Computed values

At the Stillinger-Weber (force field) level, Cd6S3SeTe2 in P3m1 shows a G_Hill of 28.67 GPa, a VRH-averaged elastic modulus E of 72.50 GPa, an elastic tensor component C11 of 87.69 GPa, an elastic tensor component C12 of 32.23 GPa, an elastic tensor component C13 of 30.56 GPa and an elastic tensor component C33 of 99.94 GPa.

According to PET-OMat-S (machine-learned potential), SnSi5C6 in P3m1 (-4.5% equibiaxial strain in (0001)) has a mean atomic volume of 11 Å3/atom.

Measurements on PtO2 (α, P-3m1) find a highest zone-centre phonon of 560 cm⁻¹ (Eg, highest of Raman-active modes only, Raman scattering). At the r²SCAN level, CaCl2-type platinum dioxide (remark: without LO-TO splitting) shows a highest-frequency Γ mode without LO–TO splitting of 709 cm^-1.

At the PET-MAD-S 1.6 (machine-learned potential) level, FeB-type zirconium monosilicide (-1.6% equibiaxial strain in (001)) shows a strain energy per atom of 8.384 meV/atom and a mean biaxial stress (tension positive) of -4.903 GPa.

At the r²SCAN level, Rb2AgInCl6 double perovskite in Fm-3m (-1% biaxial strain in the (001) plane) shows a mass density of 3.616 g/cm3, a ⟨dNN⟩ of 2.755 Å, a minimum first-shell coordination distance d_min of Rb of 3.644 Å, a longest Rb–X distance (X = first-shell neighbor) of 3.677 Å and a (001) out-of-plane strain of 0.813 %.

Measurements on unstrained La2CrO6 (C2/c) find a band gap of 2.39 eV (powder, diffuse reflectance absorption edge). According to PBEsol+U, La2CrO6 in I-42m (at the lattice parameters of La2MoO6) (remark: doubtful) has a computed min. direct gap of 2.751 eV.

According to PBE+U, Gd2Pd3Si5 in Ibam has a max. atomic spin moment ms of 6.910 μ_B.

At the DFT-LDA level, SmY in P63/mmc (remark: not the ground state) shows a computed bandgap energy of 0.0 eV.

When ZrN (Fm-3m) is measured, the formation enthalpy is -87 kcal/mol (298 K). At the revTPSS level, rock-salt zirconium nitride shows an E_f of -1.9 eV/atom.

At the GGA-PBEsol level, MgCd5O6 in P31m shows a computed min. direct gap of 0.154 eV.

According to CHGNet 0.3.0 (machine-learned potential), lanthanum in Im-3m has a structural energy difference ΔE relative to the hcp phase of -15.36 meV/atom.

In experiments on BaSi2 (P-3m1) at ambient pressure, the volume is 25.20 Å³/atom (diffraction). According to PET-OMAD-S (machine-learned potential), trigonal BaSi2 in P-3m1 (at 4 GPa) has a mean atomic volume of 23 Å3/atom.